When rhombohedral Sn$_2$LaTaO$_6$ (R$\bar{3}$) is calculated with HSE06, the volume is 15.4 Å³/atom.
We ran rev-vdW-DF2 on Lu2S3 (R-3m) and found that its volume is 24.8 Å³/atom.
When triclinic MgZnS$_2$ (P1) (P1 order) is calculated with HSE06, the volume is 21.3 Å³/atom.
When HfSe3 (Cmcm) (+0.5% biaxial strain in the (010) plane) is calculated with HSE06+D3, the volume is 24.2 Å³/atom.
When BaSrIn4O8 (Pm) (at 12 GPa) is calculated with r2SCAN, the volume is 14.0 Å³/atom.
When Ta5Cr3 (P4/mmm) is calculated with HSE06, the volume is 15.5 Å³/atom.
When tetragonal CClN (I4mm) (at 3 GPa) is calculated with LDA, the volume is 17.1 Å³/atom. In experiments on CClN (Pmmn) at ambient pressure, the volume is 21.63 Å³/atom (diffraction).
We ran MACE-MPA-0 (machine-learned potential) on rhombohedral Al$_4$Zr$_2$C$_5$ (R$\bar{3}$m) (+0.75% biaxial strain in the (10-10) plane) and found that its volume is 12.3 Å³/atom. In experiments on unstrained Al4Zr2C5 (R3m), the volume is 11.86 Å³/atom (diffraction).